When rock-salt NaF [Fm-3m] is calculated with revPBE, the modulus of elasticity in shear (isotropic) is 25.8 GPa, the E (polycrystalline average) is 63.0 GPa, the aggregate Poisson's ratio is 0.221, the elastic constant C11 is 72.4 GPa, the elastic constant C12 is 20.4 GPa and the elastic constant C13 is 20.4 GPa. Measurements on it find a shear modulus of 31 GPa (rocksalt), a Young's modulus of 77 GPa (cubic, 293 K, polycrystal average from single-crystal data), a Poisson's ratio of 0.236 (isotropic average of measured elastic constants), a C11 of 97 GPa and a C12 of 22.9 GPa (4.2 K).

When monoclinic copper germanium sulphide [Cc] is calculated with vdW-DF3-opt2, the modulus of elasticity in shear (isotropic) is 32.8 GPa, the E (polycrystalline average) is 86.2 GPa, the aggregate Poisson's ratio is 0.314, the elastic constant C11 is 134 GPa, the elastic constant C12 is 54.2 GPa and the elastic constant C13 is 46.6 GPa.

When stibnite diantimony trisulfide is calculated with r2SCAN, the modulus of elasticity in shear (isotropic) is 13.0 GPa, the E (polycrystalline average) is 32.3 GPa, the aggregate Poisson's ratio is 0.241, the elastic constant C11 is 20.5 GPa, the elastic constant C12 is 11.9 GPa and the elastic constant C13 is 8.4 GPa.

We ran PBE on hcp hafnium metal and found that its modulus of elasticity in shear (isotropic) is 55.9 GPa, its E (polycrystalline average) is 143 GPa, its aggregate Poisson's ratio is 0.278, its elastic constant C11 is 181 GPa, its elastic constant C12 is 69.4 GPa and its elastic constant C13 is 67.6 GPa. Experiment gives it a shear modulus of 55.8 GPa (polycrystal, 293 K), a Young's modulus of 138 GPa (hcp), a Poisson's ratio of 0.29 (298 K), a C11 of 181 GPa (experimental value quoted from Landolt-Börnstein), a C12 of 77.2 GPa (single crystal, 298 K) and a C13 of 66 GPa (experimental value quoted from Landolt-Börnstein).

When γ-copper monobromide is calculated with r2SCAN0, the modulus of elasticity in shear (isotropic) is 11.1 GPa, the E (polycrystalline average) is 30.8 GPa, the aggregate Poisson's ratio is 0.387, the elastic constant C11 is 53.5 GPa, the elastic constant C12 is 41.3 GPa and the elastic constant C13 is 41.3 GPa. Experimentally, it has a C11 of 43.5 GPa and a C12 of 34.9 GPa.

When titanium nickelide austenite is calculated with revTPSS, the modulus of elasticity in shear (isotropic) is 34.3 GPa, the E (polycrystalline average) is 96.7 GPa, the aggregate Poisson's ratio is 0.411, the elastic constant C11 is 203 GPa, the elastic constant C12 is 169 GPa and the elastic constant C13 is 169 GPa. In the lab, TiNi (Pm-3m) shows a Young's modulus of 83 GPa (austenite), a Poisson's ratio of 0.33 (austenite, typical value for wire), a C11 of 180 GPa (B2) and a C12 of 150 GPa (B2). In the lab, TiNi (phase not stated) shows a shear modulus of 27 GPa (parent (austenite) phase).

We ran PBE on titanite-type CaSi2O5 and found that its modulus of elasticity in shear (isotropic) is 76.3 GPa, its E (polycrystalline average) is 198 GPa, its aggregate Poisson's ratio is 0.295, its elastic constant C11 is 238 GPa, its elastic constant C12 is 83.8 GPa and its elastic constant C13 is 84.5 GPa.

We ran optB88-vdW on eskolaite (chromium sesquioxide) and found that its modulus of elasticity in shear (isotropic) is 101 GPa, its E (polycrystalline average) is 262 GPa, its aggregate Poisson's ratio is 0.297, its elastic constant C11 is 317 GPa, its elastic constant C12 is 136 GPa and its elastic constant C13 is 176 GPa. Experimentally, Cr2O3 (R-3c) has a shear modulus of 130 GPa (α-alumina structure, polycrystal, 300 K), a Young's modulus of 283 GPa (bulk oxide), a Poisson's ratio of 0.266 (isotropic average of measured elastic constants), a C11 of 374 GPa (single crystal), a C12 of 148 GPa (eskolaite, 298 K) and a C13 of 175 GPa (eskolaite, 298 K).

We ran HSE06 on cubic diamond (carbon) and found that its modulus of elasticity in shear (isotropic) is 563 GPa, its E (polycrystalline average) is 1207 GPa, its aggregate Poisson's ratio is 0.0723, its elastic constant C11 is 1137 GPa, its elastic constant C12 is 137 GPa and its elastic constant C13 is 137 GPa. In experiments on it, the shear modulus is 534.3 GPa (diamond, Brillouin scattering), the Young's modulus is 1200 GPa (diamond, natural diamond), the Poisson's ratio is 0.07 (diamond, 298 K), the C11 is 1079 GPa (single crystal, 300 K) and the C12 is 125 GPa (cubic, single crystal).

When monoclinic Mg7Si4O16H2 [C2] is calculated with vdW-DF-cx, the modulus of elasticity in shear (isotropic) is 88.8 GPa, the E (polycrystalline average) is 219 GPa and the aggregate Poisson's ratio is 0.233.

When wolframite indium orthoniobate is calculated with LAK, the modulus of elasticity in shear (isotropic) is 63.2 GPa, the E (polycrystalline average) is 169 GPa, the aggregate Poisson's ratio is 0.339, the elastic constant C11 is 267 GPa, the elastic constant C12 is 146 GPa and the elastic constant C13 is 154 GPa.

When cubic nickel(II) chromite is calculated with r2SCAN+rVV10, the modulus of elasticity in shear (isotropic) is 63.2 GPa, the E (polycrystalline average) is 171 GPa and the aggregate Poisson's ratio is 0.352.